First-principles data

formula	space group	system	functional	remark	result	measured
Mo4TiNb	P3m1	-	GGA-PBEsol	doubtful: the average over energy may be far from the value at the Fermi level itself, and can even change the other way	density of states within about 0.2 eV of the Fermi level 0.701 states/eV per atom	-
Pb5C4Ge	I-4	-	GGA-PBEsol	-	density of states within about 0.2 eV of the Fermi level 0.040 states/eV per atom; shear modulus (Hill average) 46.07 GPa; Young's modulus (Hill average) 115.5 GPa; elastic constant C11 128.8 GPa; elastic constant C12 46.73 GPa; elastic constant C13 57.63 GPa	-
eta-Sn4Au	Ccce	-3% strain applied along the [100] axis	GGA-PBEsol	-	density of states within about 0.2 eV of the Fermi level 0.423 states/eV per atom; uniaxial stress, positive in tension -2.287 GPa	-
TaIrRhZn	I-4m2	+1.5% uniaxial strain along [001]	GGA-PBEsol	-	density of states within about 0.2 eV of the Fermi level 0.318 states/eV per atom; mean Fermi velocity 6.985 10⁵ m/s; energy relative to the unstrained cell 1.812 meV/atom; uniaxial stress, positive in tension 2.474 GPa	-
Co3V2	I4/mmm	-	WC	-	density of states within about 0.2 eV of the Fermi level 1.005 states/eV per atom; spin polarisation near the Fermi level -20.41 %; largest spin moment on one atom 1.181 μB	-
Tl4GeSb2Te	I-42m	-	optB88-vdW	-	density of states within about 0.2 eV of the Fermi level 0.138 states/eV per atom	-
Ga2ZnAuBa	I-4m2	-	HSE	-	density of states within about 0.2 eV of the Fermi level 0.480 states/eV per atom; shear modulus (Hill average) 23.54 GPa; Young's modulus (Hill average) 61.77 GPa; elastic constant C11 102.8 GPa; elastic constant C12 17.53 GPa; elastic constant C13 45.97 GPa	-
Al2ZnPtY	I4mm	-	LDA	-	density of states within about 0.2 eV of the Fermi level 0.481 states/eV per atom	-
Sn2BaGe2	I4/mmm	-	HSE	-	density of states within about 0.2 eV of the Fermi level 0.323 states/eV per atom	-
alpha-YC2	-	+2% strain applied along the [110] axis	HSE	-	density of states within about 0.2 eV of the Fermi level 0.225 states/eV per atom; mean Fermi velocity 10.46 10⁵ m/s; energy relative to the unstrained cell 3.259 meV/atom; uniaxial stress, positive in tension 3.625 GPa	-
Ir4YSr	F-43m	-	GGA-PBEsol	-	density of states within about 0.2 eV of the Fermi level 0.920 states/eV per atom; shear modulus (Hill average) 69.42 GPa; Young's modulus (Hill average) 185.9 GPa; elastic constant C11 266.7 GPa; elastic constant C12 155.1 GPa; elastic constant C44 80.36 GPa	-
HfWAu8	Cmmm	-	HSE03	-	density of states within about 0.2 eV of the Fermi level 0.397 states/eV per atom	-
Mo	Im-3m	+3% uniaxial strain along [001], other dimensions held	AM05	-	density of states within about 0.2 eV of the Fermi level 0.638 states/eV per atom; mean Fermi velocity 7.704 10⁵ m/s; Drude plasma energy (mean over directions) 8.510 eV; Drude plasma energy (in the basal plane) 8.534 eV; Drude plasma energy (along c) 8.462 eV; resistivity times mean free path, ρλ (mean over directions) 6.117 10⁻¹⁶ Ω m²	Mo (Im-3m): product of resistivity and mean free path 6.2 10⁻¹⁶ Ω m² (film, 295 K, by Fuchs' model, Fuchs-Sondheimer fit of resistivity against thickness); unstrained Mo (Im-3m): plasma energy 7.5 eV, plasma energy 7.2 eV (295 K, Drude fit)
Al2Ti6As	P-62m	using the Ti6Ga2As cell parameters	HSE	-	density of states within about 0.2 eV of the Fermi level 0.603 states/eV per atom	-
MoHfSe2Te2	P-6m2	-	optB88-vdW	-	density of states within about 0.2 eV of the Fermi level 0.410 states/eV per atom	-
AlCu	Amm2	-	r²SCAN	-	density of states within about 0.2 eV of the Fermi level 0.260 states/eV per atom	-
RuLi2Cl6	R-3	-	rVV10	-	density of states within about 0.2 eV of the Fermi level 0.635 states/eV per atom; spin polarisation near the Fermi level -99.99 %; shear modulus (Hill average) 11.63 GPa; Young's modulus (Hill average) 29.67 GPa; elastic constant C11 51.74 GPa; elastic constant C12 16.37 GPa	-
Fe2Sr2OS2Cl2	I4/mmm	+2% strain applied along the [001] axis	v2-sregTM	-	density of states within about 0.2 eV of the Fermi level 0.430 states/eV per atom; spin polarisation near the Fermi level -55.62 %; largest spin moment on one atom 3.510 μB	-
ZnRu4La2Si3	P-4m2	-	MS1	-	density of states within about 0.2 eV of the Fermi level 0.428 states/eV per atom	-
MoN	R3m	on the lattice of TiN	r2SCAN-L	-	density of states within about 0.2 eV of the Fermi level 0.426 states/eV per atom; mean Fermi velocity 5.452 10⁵ m/s	-
NiZn2Ba	R-3m	-	r2SCAN+rVV10+SOC	-	density of states within about 0.2 eV of the Fermi level 0.627 states/eV per atom; mean Fermi velocity 4.710 10⁵ m/s	-
CrBi2CuO6	C2/m	-	r²SCAN	-	density of states within about 0.2 eV of the Fermi level 0.276 states/eV per atom; spin polarisation near the Fermi level 99.99 %; largest spin moment on one atom 1.989 μB	-
PdBaGe3	I4mm	-2% strain applied along the [110] axis	MS0	-	density of states within about 0.2 eV of the Fermi level 0.368 states/eV per atom; energy relative to the unstrained cell 1.882 meV/atom; uniaxial stress, positive in tension -1.833 GPa	-
AlAgZr	I4mm	-	HISS	-	density of states within about 0.2 eV of the Fermi level 0.327 states/eV per atom; mean Fermi velocity 6.102 10⁵ m/s	-